indium gallium sulfide (InGaS3) (Cmc2_1), +1.2% biaxial strain in the (010) plane | r2SCAN+D3(BJ) | calculated smallest direct gap: 2.201 eV [expt.: unstrained InGaS3 (P61): band gap 2.73 eV (imaging spectroscopic ellipsometry)]
SiS (Imma) | QSGW | calculated smallest direct gap: 1.711 eV
tausonite (SrTiO3) | hybrid DFT (HSE06) | calculated smallest direct gap: 3.705 eV | median energy of the optical transitions: 8.627 eV [expt.: smallest direct gap 3.85 eV (spectroscopic ellipsometry at room temperature)]
CsRb2Ag3As2 (R-3m), -1.5% biaxial strain in the (0001) plane | DFT-PBEsol | calculated smallest direct gap: 1.056 eV